First-principles data

KNaC2N2 (space group C2/c) by vdW-DF3-opt1 -> effective mass of electrons 0.97 m_e
AlB2N3 (space group Cmc2_1, orthorhombic), under an applied pressure of 4 GPa by evGW0@PBEsol -> calculated E_g^dir 6.485 eV
Mo4VRu (space group P4/mmm, tetragonal) by SevenNet-0 (machine-learned potential) -> minimum optical phonon frequency ω_min at the Γ point (imaginary modes negative) 74.87 1/cm
Na2AgAuSe2 (space group P-6m2, hexagonal) by DFT-r2SCAN -> DOS within ~0.2 eV of E_F 0.031 states/eV per atom
SmNi2P2 (space group Fmmm, orthorhombic) by DFT-HSE06 -> DOS within ~0.4 eV of E_F 0.301 states/eV per atom, maximum site-projected spin moment 5.134 μ_B
TaNiGe (space group P-62m) by PET-OMat-S (machine-learned potential) (remark: without LO-TO splitting) -> top zone-centre optical mode 266 1/cm
CdAl4P4Te (space group R3m), -1% uniaxial strain along [11-20] by DFT-r2SCAN -> calculated E_g^dir 1.312 eV
Nb2AuC (space group R3m) by DFT-PBEsol -> C13 168.4 GPa, C33 330.0 GPa, C44 61.15 GPa, orientationally averaged unscreened plasma frequency 4.801 eV, in-plane Drude plasma frequency 5.015 eV, Drude plasma energy ħω_p along the c axis 4.341 eV
CsKBrI (space group R3m, rhombohedral), uniaxial strain ε = -1% along [0001] by DFT-HSE06 -> calculated electronic band gap 4.81 eV
V2TiS5Te (space group P3m1, trigonal) by PBEsol+DMFT -> calculated electronic band gap 0.00 eV
AuPbBi (space group P3m1, trigonal), at the lattice parameters of AuSnBi by WC -> DOS within ~0.2 eV of E_F 0.471 states/eV per atom, Fermi velocity averaged over the Fermi surface 10.87 10⁵ m/s
BaSr3In4N4 (space group I4mm, tetragonal) by DFT-r2SCAN -> enthalpy of formation -0.57 eV atom⁻¹
Zr2TiHfO8 (space group Imm2, orthorhombic) by TM (remark: doubtful: it includes the strain energy of another functional's geometry) -> enthalpy of formation -3.40 eV atom⁻¹
SrCaSn4Se6 (space group C2/m, monoclinic) by optB86b-vdW -> V/N 27.7 Å3/atom
K2YBiS4 (space group P2/m) by AM05 -> calculated E_g^dir 2.247 eV
SrCaAg2Cu2Si4 (space group C222, orthorhombic) by LAK -> calculated electronic band gap 0.00 eV
Au3Ag4 (space group Immm, orthorhombic), uniaxial strain ε = +1.2% along [010] by MACE-MPA-0 (machine-learned potential) -> E_strain 0.381 meV per atom, uniaxial normal stress (compression negative) 0.573 GPa
NbP2 (niobium diphosphide) (space group C2/m, monoclinic) by DFT-PBEsol (remark: without LO-TO splitting) -> top zone-centre optical mode 437 1/cm
HfNbV2N4 (space group P3m1, trigonal) by DFT (LDA) (remark: doubtful: the average over energy may be far from the value at the Fermi level itself, and can even change the other way) -> DOS within ~0.2 eV of E_F 0.310 states/eV per atom
Ti2TaC3 (space group P-3m1, trigonal) by DFT-HSE06 (remark: without LO-TO splitting) -> top zone-centre optical mode 692 1/cm
VSi2C3 (space group P3m1) by MS1 -> V/N 10.9 Å3/atom
MAX-phase Zr2InN by r2SCAN+SOC -> V/N 17.5 Å3/atom
In3Ga2P3Sb2 (space group R3m, rhombohedral), uniaxial strain ε = +3% along [1-100] by DFT-PBEsol -> minimum optical phonon frequency ω_min at the Γ point (imaginary modes negative) 24.66 1/cm
KInSe2 (space group I-4m2, tetragonal), at the lattice parameters of KInS2 by r2SCANh -> calculated electronic band gap 2.28 eV; vs expt.: KInSe2 (C2/c): band gap 2.71 eV (film, UV/visible spectroscopy)